Calculated properties

r2SCAN meta-GGA run on hexagonal BaNiO3 in P6_3cm, no spin finished: volume = 13 Å³ per atom; vs experiment: BaNiO3 (P63mc): volume = 13.20 Å³/atom (diffraction)
an optimally tuned hybrid with spin-orbit coupling run on LiAlSe2 in Pna21 finished: calculated energy gap = 5.1 eV; vs experiment: band gap = 3.6 eV (powder, optical band gap)